Simulation summary

Compound  Symmetry  System  Method  Volume [Å³ per atom]  observed
copper  Fm-3m  -  GFN1-xTB (tight binding)  14.0  volume 11.49 Å³/atom (180 K, diffraction)
TiPN3  Amm2  -  PET-MAD-S 1.6 (machine-learned potential)  12.9  -
HfMo  Cmmm  -  DFT-r2SCAN  18.2  -
anhydrite (calcium sulfate)  -  -3% biaxial strain in the (010) plane  DFT-PBEsol  12.1  unstrained CaSO4 (Cmcm): volume 12.73 Å³/atom (diffraction)
beta-tin silicon  I4_1/amd  -  GFN1-xTB (tight binding)  16.8  Si (Fd-3m): volume 20.02 Å³/atom (300 K, diffraction)
VOs2Al  Fm-3m  -  MACE-MPA-0 (machine-learned potential)  13.6  -
IrPtNi6Si8  Pm  -  PET-OMat-S (machine-learned potential)  12.9  -
Ba2Y2Ni4O11  Cmmm  -  PBE+U  12.2  -
In2GaAl2N5  R3m  +1.2% biaxial strain in the (0001) plane  PET-OMAD-S+D3(BJ) (machine-learned potential)  12.6  -
fcc aluminum  -  -  DFT-PBEsol  16.2  volume 16.60 Å³/atom (diffraction)
Pb2RuTaO6  P4/mmm  -  MACE-MPA-0 (machine-learned potential)  13.4  -
rock salt germanium monosulfide  -  -  DFT-PBEsol  19.0  GeS (Pnma): volume 20.48 Å³/atom (diffraction)
Cu6AlPb  Pmm2  -  DFT-PBEsol  13.5  -
In2GaAlO6  Cm  +1% biaxial strain in the (001) plane  DFT-r2SCAN  11.8  -
tungsten trisulfide  P6/mmm  -  DFT-r2SCAN  27.6  -
MnNiF4  Cmmm  +1% biaxial strain in the (001) plane  PET-OMat-S (machine-learned potential)  12.8  -